{"formula": "InGa2AlAs4", "sg": "P-4m2, #115", "xc": "PET-OMAD-S (machine-learned potential)", "shear modulus (Hill average) [GPa]": 31.65, "Young's modulus (Hill average) [GPa]": 81.09, "elastic constant C11 [GPa]": 110.7, "elastic constant C12 [GPa]": 26.40, "elastic constant C13 [GPa]": 47.84, "elastic constant C33 [GPa]": 90.11}
{"formula": "δ′-LiAl3", "sg": "Pm-3m", "xc": "PET-OMAD-S (machine-learned potential)", "shear modulus (Hill average) [GPa]": 41.89, "Young's modulus (Hill average) [GPa]": 101.8, "elastic constant C11 [GPa]": 113.9, "elastic constant C12 [GPa]": 32.54, "elastic constant C44 [GPa]": 42.73, "Poisson's ratio (Hill average)": 0.215}
{"formula": "RbKTe", "sg": "F-43m, #216", "xc": "DFT-PBEsol", "shear modulus (Hill average) [GPa]": 6.02, "Young's modulus (Hill average) [GPa]": 15.71, "highest zone-centre vibration of the computed cell [cm⁻¹]": 95.94, "energy of mixing from K2Te and Rb2Te in the Fm-3m structure [meV/atom]": 6.587, "Poisson's ratio (Hill average)": 0.305, "longitudinal speed of sound in a polycrystal [km/s]": 2.697}
{"formula": "Mo2Al3", "sg": "I4/mmm, #139", "xc": "PET-OMat-S (machine-learned potential)", "shear modulus (Hill average) [GPa]": 69.19, "Young's modulus (Hill average) [GPa]": 178.4, "elastic constant C11 [GPa]": 191.1, "elastic constant C12 [GPa]": 128.4, "elastic constant C13 [GPa]": 91.30, "elastic constant C33 [GPa]": 266.9}
{"formula": "Cs2NaInF6", "sg": "Fm-3m", "xc": "DFT-PBEsol", "shear modulus (Hill average) [GPa]": 20.87, "Young's modulus (Hill average) [GPa]": 53.09, "elastic constant C11 [GPa]": 64.94, "elastic constant C12 [GPa]": 25.79, "elastic constant C44 [GPa]": 21.78}
{"formula": "ZnHgS2", "sg": "P-4m2, #115", "xc": "DFT-PBEsol", "shear modulus (Hill average) [GPa]": 23.34, "Young's modulus (Hill average) [GPa]": 62.93, "highest zone-centre vibration of the computed cell [cm⁻¹]": 299.0, "energy of mixing from ZnS and HgS in the F-43m structure [meV/atom]": 18.27, "Poisson's ratio (Hill average)": 0.348, "longitudinal speed of sound in a polycrystal [km/s]": 4.024}
{"formula": "half-Heusler titanium cobalt antimonide", "sg": "F-43m, #216", "xc": "DFT-PBEsol", "shear modulus (Hill average) [GPa]": 81.81, "Young's modulus (Hill average) [GPa]": 209.1, "elastic constant C11 [GPa]": 286.1, "elastic constant C12 [GPa]": 92.00, "elastic constant C44 [GPa]": 72.97, "measured": "Young's modulus = 196 GPa (half-Heusler, polycrystal, spark plasma sintered, PEM)"}
{"formula": "CdZnSe2", "sg": "P3m1", "xc": "DFT-PBEsol", "shear modulus (Hill average) [GPa]": 19.64, "Young's modulus (Hill average) [GPa]": 52.82, "elastic constant C11 [GPa]": 80.99, "elastic constant C12 [GPa]": 44.19, "elastic constant C13 [GPa]": 38.73}
{"formula": "LaScInN3", "sg": "I4mm, #107", "xc": "PET-MAD-S 1.6 (machine-learned potential)", "shear modulus (Hill average) [GPa]": 68.60, "Young's modulus (Hill average) [GPa]": 176.1, "elastic constant C11 [GPa]": 274.0, "elastic constant C12 [GPa]": 45.87, "elastic constant C13 [GPa]": 98.56, "elastic constant C33 [GPa]": 188.5}
{"formula": "half-Heusler hafnium nickel stannide", "sg": "F-43m, #216", "xc": "DFT-PBEsol", "shear modulus (Hill average) [GPa]": 84.44, "Young's modulus (Hill average) [GPa]": 211.1, "elastic constant C11 [GPa]": 265.1, "elastic constant C12 [GPa]": 78.45, "elastic constant C44 [GPa]": 78.99, "Poisson's ratio (Hill average)": 0.250, "measured": "shear modulus = 65.9 GPa (half-Heusler, isotropic polycrystal, printed as c44, RUS), Young's modulus = 161.1 GPa (half-Heusler, polycrystal, RUS), Poisson's ratio = 0.223 (half-Heusler, polycrystal, hot-pressed)"}
{"formula": "CdHgS2", "sg": "P3m1, #156", "xc": "PET-OMAD-S (machine-learned potential)", "shear modulus (Hill average) [GPa]": 14.85, "Young's modulus (Hill average) [GPa]": 41.11, "elastic constant C11 [GPa]": 80.73, "elastic constant C12 [GPa]": 53.32, "elastic constant C13 [GPa]": 43.26, "elastic constant C33 [GPa]": 92.84}
{"formula": "PbAs2O6", "sg": "P-31m, #162", "xc": "DFT-PBEsol", "shear modulus (Hill average) [GPa]": 58.63, "Young's modulus (Hill average) [GPa]": 152.0, "elastic constant C11 [GPa]": 272.0, "elastic constant C12 [GPa]": 113.2, "elastic constant C13 [GPa]": 67.26, "elastic constant C33 [GPa]": 149.2}
{"formula": "Na3Li", "sg": "Fm-3m, #225", "xc": "PET-OMAD-S (machine-learned potential)", "shear modulus (Hill average) [GPa]": 2.26, "Young's modulus (Hill average) [GPa]": 6.25, "highest zone-centre vibration of the computed cell [cm⁻¹]": 184.8, "energy of mixing from Li and Na in the Im-3m structure [meV/atom]": 29.98, "Poisson's ratio (Hill average)": 0.385}
{"formula": "TiTaRhAl", "sg": "P4mm", "xc": "PET-MAD-S 1.6 (machine-learned potential)", "shear modulus (Hill average) [GPa]": 59.21, "Young's modulus (Hill average) [GPa]": 158.3, "elastic constant C11 [GPa]": 279.8, "elastic constant C12 [GPa]": 95.35, "elastic constant C13 [GPa]": 127.1, "elastic constant C33 [GPa]": 204.7}
{"formula": "hcp elemental magnesium", "sg": "P63/mmc, #194", "xc": "PET-OMAD-S (machine-learned potential)", "shear modulus (Hill average) [GPa]": 19.65, "Young's modulus (Hill average) [GPa]": 49.76, "elastic constant C11 [GPa]": 62.88, "elastic constant C12 [GPa]": 25.17, "elastic constant C13 [GPa]": 18.91, "elastic constant C33 [GPa]": 67.66, "measured": "shear modulus = 16.5 GPa (cast), Young's modulus = 44 GPa (tensile), C11 = 59.7 GPa (experimental value quoted from the AIP Handbook), C12 = 26.2 GPa (hcp, single crystal, 298 K), C13 = 21.4 GPa (single crystal, 298 K, adiabatic, ultrasonic pulse), C33 = 61.35 GPa (hcp, single crystal, 298 K, adiabatic)"}
{"formula": "akimotoite (magnesium metasilicate)", "xc": "PET-OMAD-S (machine-learned potential)", "shear modulus (Hill average) [GPa]": 124.7, "Young's modulus (Hill average) [GPa]": 308.9, "elastic constant C11 [GPa]": 427.2, "elastic constant C12 [GPa]": 142.1, "elastic constant C13 [GPa]": 76.76, "elastic constant C33 [GPa]": 346.5, "measured": "shear modulus = 130 GPa (Brillouin scattering), C11 = 457 GPa (single crystal, Brillouin spectroscopy at room conditions), C12 = 168 GPa (ilmenite structure, 298 K), C13 = 70 GPa (ilmenite, single crystal), C33 = 382 GPa (ilmenite structure, 298 K); MgSiO3 (phase not stated): Young's modulus = 90 GPa (ceramic)"}
{"formula": "InAl2P2As", "sg": "I-4m2, #119", "xc": "PET-OMat-S (machine-learned potential)", "shear modulus (Hill average) [GPa]": 38.31, "Young's modulus (Hill average) [GPa]": 97.10, "elastic constant C11 [GPa]": 129.0, "elastic constant C12 [GPa]": 28.59, "elastic constant C13 [GPa]": 52.09, "elastic constant C33 [GPa]": 102.3}
{"formula": "rock-salt SrSe", "sg": "Fm-3m", "xc": "DFT-PBE", "shear modulus (Hill average) [GPa]": 27.15, "Young's modulus (Hill average) [GPa]": 66.79, "elastic constant C11 [GPa]": 93.14, "elastic constant C12 [GPa]": 15.34, "elastic constant C44 [GPa]": 21.26, "highest zone-centre vibration of the computed cell [cm⁻¹]": 139.6}
{"formula": "Be2TeS", "sg": "P-4m2, #115", "xc": "PET-OMAD-S (machine-learned potential)", "shear modulus (Hill average) [GPa]": 49.36, "Young's modulus (Hill average) [GPa]": 120.5, "highest zone-centre vibration of the computed cell [cm⁻¹]": 603.3, "energy of mixing from BeTe and BeS in the F-43m structure [meV/atom]": 101.3, "Poisson's ratio (Hill average)": 0.221, "longitudinal speed of sound in a polycrystal [km/s]": 5.789}
{"formula": "B20 CoSi", "sg": "P213", "case": "at 1.5 GPa", "xc": "PET-OMAD-S (machine-learned potential)", "shear modulus (Hill average) [GPa]": 122.6, "Young's modulus (Hill average) [GPa]": 312.8, "elastic constant C11 [GPa]": 391.7, "elastic constant C12 [GPa]": 153.5, "elastic constant C44 [GPa]": 125.0, "Poisson's ratio (Hill average)": 0.276, "measured": "CoSi (P213) at ambient pressure: C11 = 354.3 GPa (single crystal, 6.5 K, sound velocities), C12 = 131.3 GPa (single crystal, 300 K), C44 = 118.5 GPa (single crystal, 6.5 K, sound velocities)"}
{"formula": "rock salt lithium hydride", "case": "P = 10 GPa", "xc": "DFT (LDA)", "shear modulus (Hill average) [GPa]": 68.57, "Young's modulus (Hill average) [GPa]": 156.1, "elastic constant C11 [GPa]": 177.8, "elastic constant C12 [GPa]": 19.06, "elastic constant C44 [GPa]": 62.19, "measured": "LiH (Fm-3m) at ambient pressure: shear modulus = 36 GPa (isotropic average of measured elastic constants), Young's modulus = 77.6 GPa (polycrystal, 298 K, 7Li isotope, ultrasound), C11 = 66.33 GPa (single crystal, 298 K, natural Li isotopes, adiabatic), C12 = 14.9 GPa (298 K, adiabatic, 7Li isotope), C44 = 46.37 GPa (single crystal, 298 K, 7Li isotope, adiabatic)"}
{"formula": "TiSnS4", "sg": "I-4, #82", "xc": "PET-OMAD-S (machine-learned potential)", "shear modulus (Hill average) [GPa]": 8.69, "Young's modulus (Hill average) [GPa]": 21.33, "elastic constant C11 [GPa]": 21.46, "elastic constant C12 [GPa]": 1.83, "elastic constant C13 [GPa]": 14.11, "elastic constant C33 [GPa]": 31.19}
{"formula": "defect chalcopyrite CdAl2Se4", "sg": "I-4", "xc": "DFT (LDA)", "shear modulus (Hill average) [GPa]": 21.99, "Young's modulus (Hill average) [GPa]": 55.99, "elastic constant C11 [GPa]": 59.22, "elastic constant C12 [GPa]": 27.19, "elastic constant C13 [GPa]": 34.85}
{"formula": "HgZnSe2", "sg": "R3m, #160", "xc": "PET-OMAD-S (machine-learned potential)", "shear modulus (Hill average) [GPa]": 19.65, "Young's modulus (Hill average) [GPa]": 52.67, "elastic constant C11 [GPa]": 82.84, "elastic constant C12 [GPa]": 39.00, "elastic constant C13 [GPa]": 37.94, "elastic constant C33 [GPa]": 99.68}
{"formula": "TiRuIrAl", "sg": "F-43m, #216", "xc": "PET-OMAD-S (machine-learned potential)", "shear modulus (Hill average) [GPa]": 124.9, "Young's modulus (Hill average) [GPa]": 315.3, "elastic constant C11 [GPa]": 387.8, "elastic constant C12 [GPa]": 137.1, "elastic constant C44 [GPa]": 124.7, "Poisson's ratio (Hill average)": 0.262}
{"formula": "Sc3TiRu4", "sg": "Im-3m, #229", "xc": "PET-OMAD-S (machine-learned potential)", "shear modulus (Hill average) [GPa]": 58.30, "Young's modulus (Hill average) [GPa]": 155.5, "highest zone-centre vibration of the computed cell [cm⁻¹]": 290.1, "energy of mixing from ScRu and TiRu in the Pm-3m structure [meV/atom]": 1.237, "Poisson's ratio (Hill average)": 0.333, "longitudinal speed of sound in a polycrystal [km/s]": 5.417}
{"formula": "YScN2", "sg": "P-4m2, #115", "case": "lattice fixed to that of YGaN2", "xc": "PET-OMat-S+D3(BJ) (machine-learned potential)", "shear modulus (Hill average) [GPa]": 19.49, "Young's modulus (Hill average) [GPa]": 56.28, "elastic constant C11 [GPa]": 231.8, "elastic constant C12 [GPa]": 140.9, "elastic constant C13 [GPa]": 174.1, "elastic constant C33 [GPa]": 167.0}
{"formula": "common salt (NaCl)", "xc": "DFT-PBEsol", "shear modulus (Hill average) [GPa]": 15.21, "Young's modulus (Hill average) [GPa]": 38.15, "elastic constant C11 [GPa]": 54.87, "elastic constant C12 [GPa]": 11.31, "elastic constant C44 [GPa]": 11.93, "Poisson's ratio (Hill average)": 0.254, "measured": "shear modulus = 14.7 GPa, Young's modulus = 40 GPa (polycrystal, hot forged), C11 = 48.7 GPa (halite, single crystal), C12 = 13.1 GPa (300 K), C44 = 12.7 GPa (rock-salt, single crystal, bending and twisting rods), Poisson's ratio = 0.249 (NaCl type, polycrystal, Voigt average from single-crystal elastic constants)"}
{"formula": "aluminium nitride (AlN)", "case": "P = 5 GPa", "xc": "PET-OMAD-S (machine-learned potential)", "shear modulus (Hill average) [GPa]": 119.4, "Young's modulus (Hill average) [GPa]": 302.6, "elastic constant C11 [GPa]": 399.2, "elastic constant C12 [GPa]": 153.7, "elastic constant C13 [GPa]": 115.8, "elastic constant C33 [GPa]": 383.4, "measured": "AlN (P63mc) at ambient pressure: shear modulus = 130 GPa (polycrystal, ultrasonic), C11 = 410.5 GPa (single crystal, ultrasonic pulse-echo), C12 = 149 GPa, C33 = 389 GPa; AlN (hexagonal, P63mc) at ambient pressure: Young's modulus = 310 GPa; AlN (wurtzite, P63mc) at ambient pressure: C13 = 99 GPa (298 K)"}
{"formula": "δ-HAlO2", "sg": "Pmn21, #31", "xc": "DFT-PBEsol", "shear modulus (Hill average) [GPa]": 151.3, "Young's modulus (Hill average) [GPa]": 354.1, "Poisson's ratio (Hill average)": 0.170, "longitudinal speed of sound in a polycrystal [km/s]": 10.34, "transverse speed of sound in a polycrystal [km/s]": 6.518, "measured": "shear modulus = 145.2 GPa (single crystal, Brillouin scattering), longitudinal speed of sound = 10.04 km/s (single crystal, 295 K, Brillouin scattering), transverse speed of sound = 6.41 km/s (single crystal, 295 K, Brillouin scattering)"}
{"formula": "titanium(II) oxide (TiO)", "sg": "P63/mmc, #194", "xc": "PET-OMAD-S (machine-learned potential)", "shear modulus (Hill average) [GPa]": 175.9, "Young's modulus (Hill average) [GPa]": 422.2, "elastic constant C11 [GPa]": 431.0, "elastic constant C12 [GPa]": 129.1, "elastic constant C13 [GPa]": 113.0, "elastic constant C33 [GPa]": 550.2}
{"formula": "γ-copper monobromide", "sg": "F-43m, #216", "xc": "DFT-PBEsol", "shear modulus (Hill average) [GPa]": 12.50, "Young's modulus (Hill average) [GPa]": 34.86, "elastic constant C11 [GPa]": 64.21, "elastic constant C12 [GPa]": 50.31, "elastic constant C44 [GPa]": 18.51, "measured": "C11 = 43.5 GPa, C12 = 34.9 GPa, C44 = 14.7 GPa"}